Computed values

According to LDA, the (110) surface of Pt4Cu in I4/m (12.9 Å film) (remark: doubtful: it includes the strain energy of another functional's geometry) has an E_surf of 2.99 J/m². At the PBEsol level, Pt₃B in P6₃22 shows an electronic DOS in a window of about ±0.4 eV centered on the Fermi energy of 0.408 states/eV per atom. At the r2SCAN level, the (001) surface of SrPt4Ga2 in P42/mnm (4.0 Å film) shows an E_surf of 1.34 J/m². At the HSE06+D3 level, a 2D sheet of gamma-InSe (3-layer) shows a conduction band minimum below the vacuum level of 4.40 eV. In the lab, InSe (layered, R3m) shows an electron affinity of 4.45 eV (few layers). According to PBEsol+D3, a neutral Ga-on-Sb antisite in Ga3AlP3Sb in Pmm2 (32-atom cell) (remark: doubtful: the moment doesn't fit the electron count, so bands are partly filled on this k-mesh) has a calculated HOMO-LUMO energy gap ΔE_HL of 0.000 eV. At the PBEsol level, the Ti₅Mn₄Co(110) surface in P4/mmm (4.2 Å slab) shows an electronic DOS in a window of about ±0.2 eV centered on the Fermi energy of 1.217 states/eV per atom and a highest spin moment of any atom of 1.903 μ_B. At the SCAN+rVV10 level, the (11-20) surface of Li2MgZnN2 in R3m (6.9 Å film) (remark: doubtful: it includes the strain energy of another functional's geometry) shows an E_surf of 1.38 J/m². According to PBEsol, a neutral C-on-Au antisite in KAuC₂ in P4/mmm (32-atom host supercell) has an average outward movement of the atoms coordinating the defect site of -0.624 Å and a maximum displacement of a host atom from its unrelaxed position of 0.916 Å. At the PBEsol level, VW₃O₈ in Immm shows a ΔE_f of -2.13 eV per atom. According to LDA, the CsTlTe(112̄0) surface in P3m1 (9.9 Å slab) (remark: doubtful: it includes the strain energy of another functional's geometry) has an E_surf of 0.23 J/m². According to rev-vdW-DF2, Ga4Se3S in Cm has a calculated band gap of 0.84 eV. According to SOGGA, a neutral Zn-on-Sc antisite in ScZnCrO₄ in Imma (28-atom host supercell) (remark: doubtful) has a total spin moment per cell of 0.009 μ_B and a highest spin moment of any atom of 2.497 μ_B. At the CHGNet 0.3.0 (machine-learned potential) level, the perovskite SmVO₃(001) surface (8.1 Å slab) shows an E_surf of 0.85 J/m². According to mBEEF, the ZrMnPt₂(100) surface in I4/mmm (8.0 Å slab) has an electronic DOS in a window of about ±0.2 eV centered on the Fermi energy of 0.706 states/eV per atom, a DOS spin polarization near E_F of -5.82 % and a highest spin moment of any atom of 4.417 μ_B. According to WC, a neutral Sb-on-P antisite in ordered LaNiSb₀.₅P₀.₅ in P6̄m2 (24-atom host supercell, chemical potentials taken from the elemental phases) (remark: doubtful: it includes the strain energy of another functional's geometry) has a formation energy of 0.80 eV. According to PBEsol+DMFT, Nb substituting for Mg in MgO (with 3.7% niobium) has a maximum long-time d-shell magnetic moment in the paramagnetic phase of 2.773 μ_B and a largest instantaneous d-electron local moment of 2.897 μ_B.